The Cu(Ag)[0] defect in L12 AgCu₃ (Pm3̄m) (32-atom simulation cell) was studied in DFT (PBEsol), where its density of electronic states g(E) within roughly 0.4 eV on either side of the Fermi level equals 0.315 states/eV per atom.

A (0001) film of Ti (about 12 Å thick, with Cu for the outermost Ti) was studied in DFT (PBEsol), where its average nearest-neighbor distance ⟨dNN⟩ equals 2.635 Å, its thickness d from the bottommost to the topmost atom equals 8.478 Å and its distance from a substituted site to the nearest host atom in the film equals 2.591 Å.

Within DFT (PBEsol), CdMg₂O₃ (P2₁/m) is found to have an average distance from Cd to its 6 nearest neighbors of 2.307 Å.

Within r2SCAN+D3(BJ)-ATM, a (010)-oriented surface of monoclinic copper germanium sulfide (thickness t = 17.0 Å) is found to have a CBM depth below vacuum of 4.4 eV.

The Fᵢ[0] defect in calcite-type manganese(II) carbonate (40-atom simulation cell) was studied in DFT (PBE), where its total magnetic moment per cell equals 1 Bohr magnetons and its largest local magnetic moment (spin contribution) equals 4.189 Bohr magnetons.

A (010)-oriented surface of ZnCdO₂ (Cm) (thickness t = 5.1 Å) was studied in DFT (PBEsol), where its CBM depth below vacuum equals 4.8 eV.

Within DFT (PBEsol), a (110)-oriented surface of cubic boron arsenide (F4̄3m) (thickness t = 21.9 Å) is found to have a surface energy γ of 1.7 J/m^2.

TiSc₂SiO₇ (Cm) was studied in MACE-MPA-0+D3(BJ) (machine-learned potential), where its volume equals 12 Å³/atom.

A (001)-oriented surface of β-TaNO (P2₁/c) (thickness t = 7.7 Å) was studied in PBE0@PBE, where its calculated smallest direct gap equals 4.009 eV. Experimentally, bulk TaNO (P21/c) has a smallest direct gap of 2.67 eV (powder, optical).

A (101̄0)-oriented surface of tungsten mononitride (P6₃mc) (thickness t = 7.5 Å) was studied in DFT (PBEsol), where its surface energy γ equals 1.6 J/m^2.

A (001)-oriented surface of rubidium fluoride (Fm3̄m) (thickness t = 13.7 Å) was studied in DFT-LDA, where its calculated smallest direct gap equals 5.270 eV. Experimentally, bulk RbF (Fm-3m) has a band gap of 10.3 eV.

NbKS₃ (R3m) was studied in MS2, where its calculated bandgap equals 0.6 eV.

antifluorite diiridium phosphide was studied in DFT (PBE), where its ΔEf equals -0.4 eV atom⁻¹.

Within DFT (PBEsol), vanadium replacing titanium (next to 6 N) in Nb₂Ti₂CN₃ (Pmmm) (1 in every 8 substituted) is found to have an energy of substitution of 1.7 eV.

Within DFT (PBE), a (110)-oriented surface of TiZrSi₄ (F222) (thickness t = 8.6 Å) is found to have an electron work function of 4.0 eV.

Within DFT-LDA, the Si(Cr)[0] defect in a sheet of chromium silicon telluride (30-atom simulation cell) (remark: doubtful: the moment doesn't fit the electron count, so bands are partly filled on this k-mesh) is found to have a total magnetic moment per cell of 14.14 Bohr magnetons and a largest local magnetic moment (spin contribution) of 3.108 Bohr magnetons.

GaAlP2 (Pmn21) was studied in DFT (PBEsol), where its volume equals 20 Å³/atom.

Within DFT (PBE), a (111)-oriented surface of fcc cobalt (thickness t = 8.0 Å) is found to have an electron work function of 3.8 eV. In the lab, Co (fcc, Fm-3m) shows a work function of 5 eV.

scandium niobate (Cmc2₁) was studied in DFT (r2SCAN), where its D_calc equals 4.402 g/cm3, its average nearest-neighbor distance ⟨dNN⟩ equals 1.936 Å, its lattice constant a equals 3.693 Å, its unit-cell parameter b equals 15.83 Å, its lattice parameter c equals 5.212 Å and its average distance from Nb to its 6 nearest neighbors equals 1.999 Å.

The Ba(Rb) defect (17-fold site) in Sn₂Au₇Rb₄ (R3̄m) (1 in every 8 substituted) was studied in DFT (PBE), where its lattice constant a equals 6.906 Å, its lattice parameter c equals 29.82 Å, its mean dopant-site bond length (CN = 17) equals 3.906 Å and its change in cell volume per atom equals -0.538 %.

rhombohedral BFO was studied in SevenNet-0 (machine-learned potential) (remark: not the ground state), where its volume equals 13 Å³/atom. Experiment gives it a volume of 12.36 Å³/atom (296 K, diffraction).

TiZr₂HfO₈ (C222) was studied in r2SCAN+rVV10, where its calculated width of the largest electronic gap close to EF equals 3.451 eV and its calculated E_LUMO − E_HOMO equals 3.451 eV.

Within DFT (PBEsol), the Al(Pb) defect in PbGe (F4̄3m) (doped with 12.5% aluminum) is found to have a density of electronic states g(E) within roughly 0.4 eV on either side of the Fermi level of 0.208 states/eV per atom.

Within DFT (PBEsol), a (112̄0)-oriented surface of Fe₃Mn (R3̄m) (thickness t = 4.8 Å) (remark: doubtful) is found to have a surface energy γ of 3.5 J/m^2.

Within DFT (PBEsol), the (110) surface of C (Fd-3m) (16.4 Å film, hydrogen-capped) (remark: doubtful: it includes the strain energy of another functional's geometry) is found to have a surface energy referenced to the bulk and molecular H₂ of -0.804 J/m^2.

Within DFT (r2SCAN), a neutral Ag-on-Cu antisite in AgCuIn4 (I422) (24-atom cell, from the pure elements) is found to have a defect formation energy of -0.2 eV.

The N(O) defect (3-fold site) in Al₃InO₆ (R3) (doped with 4.17% nitrogen) was studied in DFT (PBE), where its total magnetic moment per cell equals 1 Bohr magnetons and its largest local magnetic moment (spin contribution) equals 0.560 Bohr magnetons.

A (110)-oriented surface of AlAgRhRu (F4̄3m) (thickness t = 8.7 Å) was studied in DFT (r2SCAN), where its electron work function equals 4.7 eV.

Within DFT (PBE), calcium hafnium sulfide (R32) is found to have a bulk modulus K of 69 GPa.

Within MACE-MPA-0 (machine-learned potential), the (010) surface of Co9Cu (Amm2) (12.5 Å film) is found to have a surface energy γ of 2.7 J/m^2.

A (110)-oriented surface of zinc-blende SiGe (H-terminated 15.9 Å slab) was studied in DFT (PBE), where its CBM depth below vacuum equals 3.6 eV.

A neutral Al vacancy in AlSb (F-43m) (32-atom cell) was studied in mBJ (remark: doubtful: the moment doesn't fit the electron count, so bands are partly filled on this k-mesh), where its total magnetic moment per cell equals 1.889 Bohr magnetons and its largest local magnetic moment (spin contribution) equals 0.152 Bohr magnetons.